Computed values

LuPaIr2 (space group Cm, No. 8) by r2SCAN → volume 20.4 Å^3/atom
CeRhZn (space group Pnma, No. 62), ISPIN = 1 by r2SCAN → volume 19.1 Å^3/atom
Rh2Be (space group I4/mmm) by r2SCAN → volume 11.6 Å^3/atom
AgCrO2(SO4) (space group P21/m, No. 11) by r²SCAN+U → volume 13.4 Å^3/atom
LuNi4In (space group F-43m, No. 216) by r2SCAN → volume 13.8 Å^3/atom
CsBiO2 (space group C2/c, No. 15) by r²SCANh → volume 24.4 Å^3/atom
Li2PaAs2 (space group P-3m1, No. 164) by r2SCAN → volume 21.5 Å^3/atom
bridgmanite (MgSiO3) by r²SCAN0 → volume 8.0 Å^3/atom [lab value: volume = 8.13 Å³/atom (diffraction)]